Compound & Space group & Case & Method & Remark & Result & experiment \\
\hline
rutile cobalt fluoride & - & - & MACE-MPA-0 (machine-learned potential) & - & lowest Γ-point phonon frequency excluding acoustic modes (imaginary reported as negative) 77.64 cm⁻¹ & - \\
HfSi₅N₈ & R3̄m, rhombohedral & - & GFN1-xTB (tight binding) & - & C13 130.2 GPa; C33 430.0 GPa; C44 143.5 GPa & - \\
Ni₃Cu₅ & Cm, monoclinic & +2.25% equibiaxial strain in (001) & DFT (PBEsol) & doubtful & electronic density of states near the Fermi level (within about 0.2 eV) 0.789 states/eV per atom & - \\
PtPd₄ & R3̄m, rhombohedral & - & PW91 & - & electronic density of states near the Fermi level (within about 0.2 eV) 1.980 states/eV per atom & - \\
Mg₂CdZn₃O₆ & Cm, monoclinic & - & r²SCAN+D3(BJ) & doubtful & reciprocal of the direction-averaged inverse hole effective mass 0.911 mₑ & - \\
layered LCO & - & - & DFT-LDA & - & modulus of rigidity (Hill average) 97.52 GPa; VRH Young's modulus 246.3 GPa; C11 395.1 GPa; C12 125.7 GPa; C13 84.01 GPa & shear modulus = 80 GPa (pulse-echo ultrasound), Young's modulus = 191 GPa (nanoindentation) \\
Ge5Si2C & P3m1 & +1.5% uniaxial strain along [11-20] & DFT (PBEsol) & doubtful & electronic density of states near the Fermi level (within about 0.2 eV) 0.069 states/eV per atom & - \\
zincblende aluminum arsenide & - & -4.5% (110) biaxial strain, out-of-plane dimension fixed & DFT (PBEsol) & without LO-TO splitting & highest Γ-point phonon frequency 393 cm⁻¹ & unstrained AlAs (zinc blende, F-43m): highest zone-centre phonon = 363 cm⁻¹ (Raman) \\
TiNbCSi & R3m, rhombohedral & - & PET-OMat-S (machine-learned potential) & - & C44 27.59 GPa; Poisson's ratio (Hill) 0.368; v_L (polycrystal) 6.457 km/s; transverse sound velocity v_t of the polycrystalline aggregate 2.949 km/s; θ_D^el 413.3 K & - \\
PbSi₇C₈ & P3m1, trigonal & - & PBE+D3 & - & calculated direct gap E_g,dir 0.793 eV & - \\
ZrTiN2O & Cm & at 20 GPa & HSE06 hybrid DFT & - & calculated energy band gap 2.38 eV & - \\
NbMnP & Pnma & -2% uniaxial strain along [010] & DFT (PBE) & - & electronic density of states near the Fermi level (within about 0.4 eV) 0.778 states/eV per atom; spin polarisation in the vicinity of the Fermi level -40.65 %; max. atomic spin moment m_s 1.244 Bohr magnetons; E_strained − E_unstrained 1.596 meV per atom; uniaxial stress (tension positive) -1.739 GPa & unstrained NbMnP (orthorhombic Pnma): ordered moment = 1.2 μB (for Mn, earlier magnetic structure determination) \\
AgCuIn & P3m1, trigonal & - & DFT (PBEsol) & doubtful & avg. Fermi velocity v_F 9.879 10⁵ m/s & - \\
IrCo₃GeSi₃ & R3, rhombohedral & P = 5 GPa & DFT (PBEsol) & - & lattice parameter along the a axis 6.332 Å; c lattice constant 7.870 Å; ρ 9.586 g cm⁻³; mean nearest-neighbour (NN) spacing 2.335 Å; d_min(Co–first shell) 2.324 Å; longest Co–neighbour distance in the first coordination sphere 2.801 Å & - \\
BiSn & Fm3̄m, cubic & - & RPBE & doubtful: the k-mesh, or the interpolation on it, may be too coarse & electronic density of states near the Fermi level (within about 0.2 eV) 0.636 states/eV per atom; avg. Fermi velocity v_F 12.39 10⁵ m/s & - \\
W₂MoPd₃Si₃ & I4mm, tetragonal & - & DFT (PBEsol) & - & electronic density of states near the Fermi level (within about 0.2 eV) 0.852 states/eV per atom & - \\
alpha-Ti & P63/mmc & - & PET-MAD-S 1.6 (machine-learned potential) & - & volume per atom 17.4 Å³ per atom & volume = 17.66 Å³/atom (diffraction) \\
fluorite-type cobalt disilicide & - & uniaxial strain ∥ [111]: -1% & PET-MAD-S 1.6 (machine-learned potential) & - & volume per atom 12.4 Å³ per atom & unstrained CoSi2 (Fm-3m): volume = 12.87 Å³/atom (diffraction) \\
Sn₄S₃Se₂Te₃ & Pm, monoclinic & -3.6% axial strain along [010] at fixed cross-section & optB86b-vdW & - & calculated energy band gap 0.00 eV & - \\
half-Heusler YPdSb & - & - & SevenNet-l3i5+D3(BJ) (machine-learned potential) & - & v_L (polycrystal) 4.280 km/s; transverse sound velocity v_t of the polycrystalline aggregate 2.144 km/s; θ_D^el 251.1 K & - \\
zincblende gallium(III) arsenide & - & +1% equibiaxial strain in (110) & DFT (PBEsol) & without LO-TO splitting & highest Γ-point phonon frequency 261 cm⁻¹ & unstrained GaAs (F-43m): highest zone-centre phonon = 268.2 cm⁻¹ (far-infrared ellipsometry) \\
sodium niobium oxide (NaNbO₃) & R3m, rhombohedral & +2.4% (0001) biaxial strain, out-of-plane dimension fixed & DFT (PBEsol) & - & E_strained − E_unstrained 14.04 meV per atom; average in-plane normal stress (+ tensile, − compressive) 7.561 GPa & - \\
Cs₂FeNiF₆ & R3m, rhombohedral & - & r2SCAN meta-GGA & - & magnetic moment per atom 0.20 Bohr magnetons per atom & - \\
hafnium germanate (HfGeO₄) & Cmmm, orthorhombic & - & SCAN & - & reciprocal of the direction-averaged inverse hole effective mass 1.726 mₑ & - \\
KCrAs₂S₇ & C2, monoclinic & +2.4% equibiaxial strain in (001) & DFT (PBE) & - & max. atomic spin moment m_s 2.549 Bohr magnetons & - \\
Pb₂TiSnO₆ & Pmm2, orthorhombic & +1.5% (010) biaxial strain, out-of-plane dimension fixed & DFT (PBE) & - & mean nearest-neighbour (NN) spacing 2.070 Å; d_min(O–first shell) 1.749 Å; longest O–neighbour distance in the first coordination sphere 2.306 Å & - \\
LaBiFe2O6 & R32 & at 7.5 GPa & CHGNet 0.3.0 (machine-learned potential) & - & volume per atom 11.8 Å³ per atom & - \\
GeSi₃C₃Sn & P3m1, trigonal & uniaxial strain ∥ [11̄00]: -1% & DFT (PBEsol) & - & electronic density of states near the Fermi level (within about 0.2 eV) 0.181 states/eV per atom & - \\
YbMg2Sb2 & P-3m1 & - & r2SCAN meta-GGA & without LO-TO splitting & highest Γ-point phonon frequency 246 cm⁻¹ & - \\
ZrSnS₂Se₂ & Pm, monoclinic & +3.6% equibiaxial strain in (100) & PBE+D3(BJ) & - & volume per atom 24.6 Å³ per atom & - \\
rocksalt yttrium bismuthide & Fm3̄m, cubic & - & DFT (PBEsol) & - & volume per atom 30.3 Å³ per atom & - \\
RuGe & Pm3̄m, cubic & uniaxial strain ∥ [001]: -1.2% & DFT (PBE) & - & E_strained − E_unstrained 2.131 meV per atom; uniaxial stress (tension positive) -3.999 GPa & - \\